Computed values

Task: estimate the r²SCAN+D3(BJ) result for w-aluminum nitride (+0.75% isotropic strain within the (0001) plane).
Answer: volume 10 Å³ per atom
As measured, unstrained AlN (P63mc) has a volume of 10.43 Å³/atom (diffraction).

Q: What does MACE-MPA-0 (machine-learned potential) give for ZrHfCo4Si4 (space group C2/m, monoclinic) (+1% axial strain in the [100] direction)?
A: The volume is 14 Å³ per atom.

Task: estimate the PBE result for BiSbTe3 (space group Cc, monoclinic).
Answer: volume 36 Å³ per atom

Q: What does LDA give for cubic barium chloride (+1.5% axial strain in the [001] direction)?
A: The volume is 31 Å³ per atom.
As measured, unstrained BaCl2 (Fm-3m) has a volume of 32.95 Å³/atom (diffraction).

Q: What does MACE-MPA-0 (machine-learned potential) give for Pt7GeSi (space group P3m1, trigonal)?
A: The volume is 16 Å³ per atom.

Q: What does LDA give for NbTaO5 (space group Pm, monoclinic) (12 GPa)?
A: The volume is 12 Å³ per atom.

Task: estimate the PBEsol result for Fe3NiP4 (space group Pm) (+1.5% uniaxial strain along [100]).
Answer: volume 11 Å³ per atom

Task: estimate the PBE result for TiNiSi (space group F-43m).
Answer: volume 14 Å³ per atom
Experiment gives TiNiSi (Pnma) a volume of 13.19 Å³/atom (diffraction).

Q: What does PBE give for Bi2NiMn (space group P-3m1, trigonal)?
A: The volume is 22 Å³ per atom.

Q: What does r²SCAN+D3(BJ) give for wurtzite MgSe (space group P63mc)?
A: The volume is 26 Å³ per atom.

Q: What does LDA give for Ge2InScTe5 (space group P-3m1, trigonal)?
A: The volume is 28 Å³ per atom.

Q: What does AM05 give for TiSnSr2O6 (space group Fm-3m, cubic)?
A: The volume is 13 Å³ per atom.

Q: What does SCAN give for Al5InN6 (space group P3m1, trigonal) (20 GPa)?
A: The volume is 10 Å³ per atom.

Q: What does PBE give for monoclinic aluminum niobate (-3% isotropic strain within the (001) plane)?
A: The volume is 12 Å³ per atom.

Q: What does PBE give for Cd4ZnO5 (space group I4/mmm)?
A: The volume is 13 Å³ per atom.

Q: What does rVV10 give for PbSe (lead selenide) (space group Cmcm, orthorhombic)?
A: The volume is 30 Å³ per atom.
When PbSe (Fm-3m) is measured, the volume is 28.71 Å³/atom (diffraction).